Simulation summary

[HSE06+BSE] SiH (space group P-3m1, trigonal): BSE refractive index at 589 nm = 3.052
[HSE06+BSE] ilmenite-type CaSnO3, -1% (0001) biaxial strain: BSE refractive index at 589 nm = 2.005
[HSE06+BSE] MgLuAlO4 (space group Imma, orthorhombic), +2% strain applied along the [010] axis: BSE refractive index at 589 nm = 1.911
[HSE06+BSE] BaSr2MgSi2O8 (space group P-3m1, trigonal): BSE refractive index at 589 nm = 1.881
[HSE06+BSE] InAl5N6 (space group P31m), on the lattice of GaAl5N6: BSE refractive index at 589 nm = 2.259
[HSE06+BSE] Ba2H3I (space group P-3m1): BSE refractive index at 589 nm = 2.337
[HSE06+BSE] ScNbO4 (space group I4_1/amd, tetragonal): BSE refractive index at 589 nm = 2.219
[G0W0+BSE] GaAlN2 (space group R3m, rhombohedral), at 4 GPa: BSE refractive index at 589 nm = 2.256
[G0W0+BSE] PbClI (space group Pnma, orthorhombic): BSE refractive index at 589 nm = 3.006
[HSE06+BSE] Li2Mg2InGaO6 (space group C2, monoclinic): BSE refractive index at 589 nm = 2.004
[HSE06+BSE] BaMg2H6 (space group P4/mmm, tetragonal): BSE refractive index at 589 nm = 2.121
[HSE06+BSE] GaAl2N3 (space group Immm, orthorhombic): BSE refractive index at 589 nm = 2.440 [observed: GaAl2N3 (alloy, P63mc): refractive index = 2.211 (film, along c, prism coupling at 632.8 nm)]
[G0W0+BSE] monoclinic HfO2 (space group P21/c), +3% uniaxial strain along [001]: BSE refractive index at 589 nm = 2.169 [observed: HfO2 (monoclinic, P21/c): refractive index = 2.01 (film, at 550 nm, spectroscopic ellipsometry)]
[HSE06+BSE] NaGaO2 (space group I-42d, tetragonal): BSE refractive index at 589 nm = 1.870
[HSE06+BSE] rhombohedral Al4C3 (space group R-3m, rhombohedral): BSE refractive index at 589 nm = 2.875 [observed: refractive index = 2.7 (at 589 nm, single value)]
[HSE06+BSE] Ca2SSe (space group R-3m, rhombohedral), +1.5% strain applied along the [0001] axis: BSE refractive index at 589 nm = 2.490
[HSE06+BSE] Bi2LuO4F (space group C2/m, monoclinic): BSE refractive index at 589 nm = 2.444
[HSE06+BSE] Cs2CaCl2I2 (space group I4/mmm, tetragonal), [100] axis strained by +3%, remaining dimensions unchanged: BSE refractive index at 589 nm = 1.912
[HSE06+BSE] SiN2 (space group Pa-3), +2.4% biaxial strain in the (001) plane: BSE refractive index at 589 nm = 2.378
[HSE06+BSE] CaGe4O9 (space group C2, monoclinic), +1% (010) biaxial strain: BSE refractive index at 589 nm = 1.881
[HSE06+BSE] γ-Mg2SiO4, +3% strain applied along the [111] axis: BSE refractive index at 589 nm = 1.749 [observed: unstrained Mg2SiO4 (forsterite): refractive index = 1.67 (at 589 nm, single value for birefringent crystal)]
[HSE06+BSE] Sr2ScSbO6 (space group I4/m, tetragonal), +1.6% (110) biaxial strain: BSE refractive index at 589 nm = 2.081
[HSE06+BSE] CdB2GeO6 (space group R-3, rhombohedral): BSE refractive index at 589 nm = 1.926
[HSE06+BSE] MgTe (space group R-3m, rhombohedral), [11-20] axis strained by +2%, remaining dimensions unchanged: BSE refractive index at 589 nm = 2.633
[G0W0+BSE] Mg2SSe (space group R-3m, rhombohedral), -1% (0001) biaxial strain: BSE refractive index at 589 nm = 2.562
[G0W0+BSE] Zn2InGa3O8 (space group R-3m, rhombohedral): BSE refractive index at 589 nm = 2.008
[HSE06+BSE] ZnCN2 (space group R-3m, rhombohedral): BSE refractive index at 589 nm = 2.238
[HSE06+BSE] GaN (space group P42/mnm): BSE refractive index at 589 nm = 2.485 [observed: GaN (wurtzite, P63mc): refractive index = 2.33 (visible range)]
[G0W0+BSE] GaGeIO6 (space group P312, trigonal): BSE refractive index at 589 nm = 2.427
[HSE06+BSE] CuAgB2S4 (space group I-4, tetragonal), +2.4% (100) biaxial strain, out-of-plane dimension fixed: BSE refractive index at 589 nm = 2.861
[G0W0+BSE] GeSi5N8 (space group F-43m, cubic): BSE refractive index at 589 nm = 2.279
[G0W0+BSE] SrCaAl2Si2O8F2 (space group C2), -0.75% biaxial strain in the (010) plane: BSE refractive index at 589 nm = 1.702